[PBEsol] In2BAlN4 (I-4), +1% biaxial strain in the (001) plane: lattice constant a = 4.610 Å, lattice constant c = 8.426 Å, density = 5.999 g/cm³, mean distance to the nearest neighbour = 1.787 Å, shortest distance from In to its first shell of neighbours = 2.152 Å, longest distance from In to its first shell of neighbours = 2.206 Å
[PBEsol] Mg2LaTaO6 (R-3), -2% biaxial strain in the (0001) plane: lattice constant a = 5.455 Å, lattice constant c = 14.49 Å, density = 6.197 g/cm³, mean distance to the nearest neighbour = 2.026 Å, shortest distance from La to its first shell of neighbours = 2.375 Å, longest distance from La to its first shell of neighbours = 2.375 Å
[MACE-MPA-0 (machine-learned potential)] HfZrSn2O8 (C2/m): volume = 12.9 Å³ per atom
[PBEsol] ScInGa2O6 (R3): bulk modulus = 182 GPa
[PET-OMat-S+D3(BJ) (machine-learned potential)] HfSSe (P-3m1), at 4 GPa: volume = 21.1 Å³ per atom
[PET-OMAD-S (machine-learned potential)] Al6Sb5Bi (P-4m2) (remark: without LO-TO splitting): top optical phonon = 339 cm⁻¹
[GFN1-xTB (tight binding)] wurtzite BN, +1% biaxial strain in the (10-10) plane (remark: without LO-TO splitting): top optical phonon = 1023 cm⁻¹ [lab value: unstrained BN (hexagonal, AA' stacking, P63/mmc): highest zone-centre phonon 1367 cm⁻¹ (infrared spectroscopy)]
[PBEsol] Pb2TiSnO6 (Pmm2), -1.2% biaxial strain in the (001) plane: energy relative to the unstrained cell = 2.641 meV/atom, mean in-plane stress, positive in tension = -2.494 GPa
[PET-MAD-S 1.6+D3(BJ) (machine-learned potential)] GeSiO4 (P21/c), +2.25% uniaxial strain along [001], other dimensions held: energy relative to the unstrained cell = 6.145 meV/atom, uniaxial stress, positive in tension = 10.14 GPa
[HSE06@PBE] KCaCO3F (P-6m2), -3.6% biaxial strain in the (0001) plane: calculated band gap = 6.27 eV
[PBE] In2GaAlO6 (Cm), +2% biaxial strain in the (001) plane: volume = 12.6 Å³ per atom
[MEAM (force field)] Mn2Fe5 (R-3m), +3% uniaxial strain along [0001]: energy relative to the unstrained cell = 6.119 meV/atom, uniaxial stress, positive in tension = 5.448 GPa
[HSE06] HfSi2O6 (C222): calculated band gap = 6.60 eV
[LDA] InAs (P63mc), on the lattice of InP: calculated smallest direct gap = 0.228 eV [lab value: InAs (wurtzite, P63mc): band gap 0.44 eV (nanostructure, 300 K, polarized photocurrent spectroscopy)]
[LDA] WAl2 (Cmmm): volume = 14.7 Å³ per atom
[PBE] Hf2SSe3, 2D form, +3% biaxial strain in its plane: mean distance to the nearest neighbour = 2.654 Å, height between the outermost atoms = 3.155 Å, shortest distance from S to its first shell of neighbours = 2.577 Å, longest distance from S to its first shell of neighbours = 2.581 Å
[PBEsol] HfZrSe2Te2, 2D form, +3% biaxial strain in its plane: mean distance to the nearest neighbour = 2.740 Å, height between the outermost atoms = 3.259 Å, shortest distance from Te to its first shell of neighbours = 2.896 Å, longest distance from Te to its first shell of neighbours = 2.922 Å
[LDA] GeBr4 (P-43m), +4.5% biaxial strain in the (001) plane, other dimensions held (remark: doubtful): hole mass (harmonic mean over directions) = 2.216 m_e
[PBEsol] SrPbTi2O6 (P4/mmm): calculated smallest direct gap = 1.970 eV
[r2SCAN] HgCdSeTe (Pmm2), -3% biaxial strain in the (010) plane: lattice constant a = 4.378 Å, lattice constant b = 4.654 Å, lattice constant c = 6.141 Å, density = 6.896 g/cm³, mean distance to the nearest neighbour = 2.704 Å, shortest distance from Cd to its first shell of neighbours = 2.670 Å
[PBEsol] CoZn5O6 (P3m1), +2% biaxial strain in the (0001) plane (remark: doubtful): density of states within about 0.4 eV of the Fermi level = 0.185 states/eV per atom, spin polarisation near the Fermi level = -84.55 %
[PBEsol] Sr2TiRuO6 (P4/mmm), -0.75% biaxial strain in the (001) plane: density of states within about 0.2 eV of the Fermi level = 0.333 states/eV per atom, energy relative to the unstrained cell = 1.913 meV/atom, mean in-plane stress, positive in tension = -3.254 GPa
[PET-OMAD-S (machine-learned potential)] Lu (P63/mmc), +3% biaxial strain in the (0001) plane: volume = 28.3 Å³ per atom [lab value: unstrained Lu (P63/mmc): volume 29.50 Å³/atom (diffraction)]
[PET-OMAD-S+D3(BJ) (machine-learned potential)] Ga5AlP6 (Cm), -1% biaxial strain in the (001) plane: volume = 19.3 Å³ per atom
[LDA] tetragonal SiS2 (I-42d): volume = 20.7 Å³ per atom [lab value: volume 21.34 Å³/atom (diffraction)]
[PBEsol] AlGaMgO4 (R3m): hole mass (harmonic mean over directions) = 1.042 m_e
[PBE] AgCuAl2 (Pmm2), +3% uniaxial strain along [001]: density of states within about 0.2 eV of the Fermi level = 0.274 states/eV per atom, mean Fermi velocity = 8.299 10⁵ m/s, energy relative to the unstrained cell = 3.335 meV/atom, uniaxial stress, positive in tension = 2.201 GPa
[GW (G₀W₀@LDA)] orthorhombic perovskite BaTiO3: calculated smallest direct gap = 4.164 eV [lab value: BaTiO3 (P4mm): smallest direct gap 3.05 eV (298 K, optical absorption)]
[GFN1-xTB (tight binding)] Nb4SSe7 (P3m1), -2% biaxial strain in the (0001) plane: volume = 16.7 Å³ per atom
[PBE] Ag3Cd (Pnnm), +0.5% biaxial strain in the (100) plane: density of states within about 0.2 eV of the Fermi level = 0.287 states/eV per atom, energy relative to the unstrained cell = 0.362 meV/atom, mean in-plane stress, positive in tension = 0.574 GPa
[GLLB-SC] SrPbPI (Pmm2): hole mass (harmonic mean over directions) = 1.020 m_e
[PBE] Cd4SeTe3 (P-4m2): bulk modulus = 37 GPa